DFT results

QSGW gives CsCl-type TlBr [Pm-3m] (on the r2SCAN+rVV10 structure) a calculated least direct gap of 3.81 eV. Measurements on it find a smallest direct gap of 3.02 eV.
r2SCAN0 gives PtTe [R-3m] a lattice constant a of 3.966 Å and a lattice constant c of 20.252 Å. Experiment gives it a = 3.953, c = 19.794 Å (single crystal, 200 K, single-crystal X-ray diffraction).